With r2SCAN, we obtain for Hg (space group P4/mmm) a density of 12.37 g/cm³, an energy above competing phases of 11 meV/atom, a cohesive energy of 0.46 eV/atom and a states at Fermi level of 0.28 per eV per atom. In the lab, Hg (solid, R-3m) shows a density of 14.19 g/cm³ and a cohesive energy of 68 kJ/mol, or 0.705 eV per atom. Calculations on LiSiAsSe (space group Pca21) with HSE06 yield a theoretical band gap of 2.60 eV. Calculations on Al2GaLiO2N2 (space group P21, No. 4) with r2SCAN yield a mean electron effective mass of 0.36 m_e. With r2SCAN, we obtain for full-Heusler TaCo2Si a net magnetic moment of 0.73 μB/atom. With HSE06, we obtain for InO4N (space group Pcca, No. 54) a theoretical least direct gap of 3.39 eV and a theoretical band gap with spin-orbit coupling of 3.39 eV. With r2SCAN+rVV10, we obtain for BaMg4Te5 (space group P213) a formation energy of -1.19 eV/atom. Calculations on angelellite (Fe4O11As2) with r2SCAN+U yield an energy of the cheapest swap of two unlike atoms of 2.14 eV. Calculations on Sn2VTi2C2 (space group P-3m1, No. 164) with r2SCAN yield a volume of 14.6 Å³/atom. With r2SCAN, we obtain for Ca4KP2Br3 (space group R-3m, No. 166) a formation energy of -1.83 eV/atom. Calculations on CaCoB2O6 (space group R-3, No. 148) with r2SCAN yield a bulk modulus of 141 GPa. With the study of adsorption in HSE06 (starting from r2SCAN+rVV10's structures), we obtain for a (100) slab of Sn3O4 (space group P21/c, No. 14) an adsorption energy of CO by HSE06 of -0.01 eV. With r2SCAN, we obtain for hexagonal WC (space group P-6m2, No. 187) a net magnetic moment of 0.00 μB/atom. With r2SCAN+rVV10, we obtain for a (21-30) slab of Na6SeS5 (space group P321, No. 150) a surface energy of 0.48 J/m2. With r2SCAN, we obtain for ZrBaO3 (space group P63/mmc, No. 194) a net magnetic moment of 0.00 μB/atom. With r2SCANh, we obtain for Mo6Mg2GdLiO16 (space group P3m1, No. 156) a theoretical band gap of 1.73 eV. Calculations on VZr11O24 (space group P1, No. 1) with r2SCAN+U yield a density of 5.67 g/cm³ and an energy above competing phases of 21 meV/atom. Calculations on a (11-20) slab of AlNiTb3O7 (space group P63, No. 173) with r2SCAN yield an adsorption energy of whole CH4 in r2SCAN of -0.37 eV. With r2SCAN, we obtain for SrSi6N8 (space group Pmn21, No. 31) a theoretical band gap of 2.57 eV. In experiments on SrSi6N8 (Imm2), the band gap is 3.6 eV (powder, diffuse reflectance edge). Calculations on a (105) slab of Sc2Zn2Sr3As2O5 (space group I4/mmm, No. 139) with r2SCAN yield a surface energy of 0.85 J/m2. Calculations on a (001) slab of GaPt6Dy2 (space group C2/m, No. 12) with r2SCAN yield an adsorption energy of CH3 by r2SCAN of 1.14 eV. With HSE06, we obtain for K5PS (space group P63/mmc, No. 194) a theoretical least direct gap of 1.21 eV. Calculations on a (10-10) slab of NiAs-type PbPt with r2SCAN yield an adsorption energy of whole H2S in r2SCAN of -0.26 eV. With r2SCAN, we obtain for Al2Pt3Ba (space group P6/mmm, No. 191) a net magnetic moment of 0.00 μB/atom. With r2SCAN, we obtain for KPtSn (space group Pnma) a volume of 24.4 Å³/atom. Calculations on Mg2ZnS3 (space group Cc) with DD-r2SCANH with spin-orbit coupling yield an excess of the least direct gap over the band gap by DD-r2SCANH of 0.00 eV. With r2SCAN, we obtain for Au2Cu10La5Ba2Rb (space group R-3m, No. 166) a net magnetic moment of 0.00 μB/atom. Calculations on a (010) slab of Ir3RuO8 (space group Immm, No. 71) with r2SCAN yield a work function of 5.69 eV. Calculations on a (001) slab of HfMg2O4 (space group P4122, No. 91) (atoms: as cut) with r2SCAN+rVV10 yield a semilocal ionisation energy of 5.08 eV and a semilocal electron affinity of -0.51 eV. Calculations on HfScLi2N3 (space group P2/m, No. 10) with r2SCAN yield a density of 6.43 g/cm³, an energy above competing phases of 3 meV/atom and a cohesive energy of 5.58 eV/atom. With HSE06, we obtain for Ru11BrClO47 (space group P1, No. 1) a theoretical band gap with spin-orbit coupling of 2.56 eV. With r2SCANh, we obtain for NiScAs (space group Pnma, No. 62) a net magnetic moment of 0.00 μB/atom. Calculations on Y3Th5Co5Si9 (space group Amm2) with r2SCAN yield a theoretical band gap of 0.00 eV.